First-principles data

SrCaCd2O4 (P4/mmm)
functional: MACE-MPA-0 (machine-learned potential)
C11: 220.7 GPa
C12: 132.1 GPa
C13: -4.32 GPa
C33: 119.6 GPa
C44: -8.81 GPa

KNa2PS4 (I-42m, no. 121)
functional: GGA-PBEsol
C11: 53.50 GPa
C12: 15.77 GPa
C13: 15.79 GPa
C33: 29.37 GPa
C44: 9.48 GPa

In2O3 (P-3m1, no. 164)
functional: PET-OMat-S+D3(BJ) (machine-learned potential)
C11: 248.1 GPa
C12: 154.6 GPa
C13: 106.3 GPa
C33: 109.8 GPa
C44: 56.00 GPa

HgS2 (Pa-3, no. 205)
functional: GGA-PBE
remark: doubtful: the cell is unstable against strain in DFT
C11: 36.33 GPa
C12: 45.78 GPa
C44: 15.46 GPa

Pd3Cu3Sn2 (R-3m, no. 166)
functional: SevenNet-l3i5 (machine-learned potential)
C11: 148.3 GPa
C12: 139.2 GPa
C13: 84.90 GPa
C33: 202.0 GPa
C44: -7.70 GPa

SbAlP2 (P-4m2, no. 115)
functional: GGA-PBE
remark: doubtful: the cell is unstable against strain in DFT
C11: 69.28 GPa
C12: 38.01 GPa
C13: 50.35 GPa
C33: 92.28 GPa
C44: -57.46 GPa

Cu2Se (Pn-3m, no. 224)
functional: GGA-PBEsol
C11: 61.96 GPa
C12: 61.40 GPa
C44: -1.67 GPa

Li2O (Pn-3m, no. 224)
functional: MACE-MPA-0 (machine-learned potential)
remark: doubtful: the cell is unstable against strain in DFT
C11: 32.45 GPa
C12: 41.24 GPa
C44: 29.45 GPa

PdPtZn2 (P4/mmm, no. 123)
functional: SevenNet-0 (machine-learned potential)
C11: 131.2 GPa
C12: 140.7 GPa
C13: 128.9 GPa
C33: 142.0 GPa
C44: 39.41 GPa

Fe2CoPt (R3m, no. 160)
functional: PET-OMat-S (machine-learned potential)
C11: 268.8 GPa
C12: 136.5 GPa
C13: 138.1 GPa
C33: 283.2 GPa
C44: -35.59 GPa

YAl2BO6 (R32, no. 155)
functional: MACE-MPA-0 (machine-learned potential)
C11: 239.5 GPa
C12: 232.4 GPa
C13: 54.30 GPa
C33: 284.5 GPa
C44: 2.62 GPa

rock-salt HfN, using the ScN cell parameters
functional: GGA-PBEsol
remark: doubtful
C11: 688.0 GPa
Poisson's ratio from the Hill-averaged bulk and shear moduli: 0.263
v_L (polycrystal): 6.157 km s⁻¹
lab value: unstrained HfN (cubic, Fm-3m): Poisson's ratio = 0.25; unstrained HfN (rock salt, Fm-3m): C11 = 679 GPa

Nb6RhPt (P4/mmm, no. 123)
functional: PET-MAD-S 1.6 (machine-learned potential)
C11: 131.1 GPa
C12: 263.6 GPa
C13: 126.8 GPa
C33: 201.9 GPa
C44: 24.10 GPa

rock-salt CrN
functional: GGA-PBEsol
remark: not the ground state; doubtful
C11: 417.8 GPa
Poisson's ratio from the Hill-averaged bulk and shear moduli: 0.289
v_L (polycrystal): 6.973 km s⁻¹
lab value: CrN (Fm-3m): C11 = 540 GPa (film, X-ray diffraction strain analysis of a polycrystalline coating), Poisson's ratio = 0.22 (film)

HfCoVSi2 (I-4m2, no. 119)
functional: SevenNet-0 (machine-learned potential)
C11: 179.9 GPa
C12: 184.7 GPa
C13: 155.1 GPa
C33: 267.8 GPa
C44: 56.75 GPa

AgNa3O2 (R-3m, no. 166)
functional: GGA-PBEsol
C11: 54.23 GPa
C12: 33.59 GPa
C13: 29.48 GPa
C33: 42.46 GPa
C44: 1.42 GPa